DFT results

* KCuPS4 in I-4, tetragonal: PET-OMat-S (machine-learned potential) V/N 25.9 Å3/atom
* LiMgPtBi in F-43m: MACE-MPA-0 (machine-learned potential) V/N 19.0 Å3/atom
* KAsHf2O6 in Amm2, at 6 GPa: PET-MAD-S 1.6+D3(BJ) (machine-learned potential) V/N 13.3 Å3/atom
* CoNi5Si6 in Pmm2, orthorhombic: WC V/N 11.3 Å3/atom
* PdSe2 (palladium diselenide) in P6_3/mmc, hexagonal: r²SCAN+D3(BJ) V/N 20.8 Å3/atom; vs observed: PdSe2 (Pbca): volume 21.20 Å³/atom (diffraction)
* AuSe (gold monoselenide) in C2/c, monoclinic: r2SCAN meta-GGA V/N 22.8 Å3/atom; vs observed: AuSe (C2/m): volume 23.11 Å³/atom (diffraction)
* HfGa12 in Fm-3m: SCAN+rVV10 V/N 21.6 Å3/atom
* Sr2Pt4Si3 in I-4m2, tetragonal, under biaxial strain of -3% in the (100) plane: LAK V/N 19.6 Å3/atom
* LaInGeN2O2 in P3m1, trigonal: HSE06 hybrid DFT V/N 16.2 Å3/atom
* Pd3Sb4 in C2/m, monoclinic, external pressure of 7.5 GPa: DFT (PBEsol) V/N 19.8 Å3/atom
* carbon dioxide phase III: rVV10 (remark: doubtful: two programs disagree under rVV10) V/N 14.0 Å3/atom; vs observed: CO2 (Pa-3): volume 14.82 Å³/atom (150 K, diffraction)
* C4H12I4N2 in P-1, triclinic, external pressure of 9 GPa: r²SCAN+D3(BJ) V/N 10.6 Å3/atom; vs observed: C4H12I4N2 (P-1) at ambient pressure: volume 14.74 Å³/atom (295 K, diffraction)
* W2MoSi2 in P4/mbm, tetragonal: BEEF-vdW V/N 14.5 Å3/atom
* TaCoNiAl5 in Pmm2, orthorhombic: DFT (PBEsol) V/N 13.8 Å3/atom
* Mg2CdY3Cu3 in Amm2, orthorhombic, under biaxial strain of -0.75% in the (001) plane: HISS V/N 21.4 Å3/atom
* SnTa2S2Se4 in P3m1, trigonal: r²SCAN+D3(BJ) V/N 23.0 Å3/atom
* Hf3Pt2NiAl3 in P-62m, hexagonal: r2SCAN meta-GGA V/N 16.8 Å3/atom
* rock-salt NaF in Fm-3m, -1.6% biaxial strain in the (001) plane: DFT (PBEsol) V/N 12.1 Å3/atom; vs observed: unstrained NaF (Fm-3m): volume 12.49 Å³/atom (341 K, diffraction)
* Zn2HgS2Te in Cm, monoclinic: Stillinger-Weber (force field) V/N 24.3 Å3/atom
* Te2O3F2 in P-1, triclinic, uniaxial strain ∥ [100]: +1.2%: r²SCAN+D3(BJ) V/N 14.2 Å3/atom
* Zr2C (dizirconium carbide) in P-3m1, trigonal: DFT (PBEsol) V/N 16.8 Å3/atom
* Ti2TaMoRh2 in P4mm: vdW-DF3-opt1 V/N 15.4 Å3/atom
* CsCrTe2 in R3m, rhombohedral, external pressure of 0.5 GPa: DFT (PBEsol) V/N 30.7 Å3/atom
* MgHg3Se4 in Pc, +2% uniaxial strain along [001]: DFT (PBEsol) V/N 28.4 Å3/atom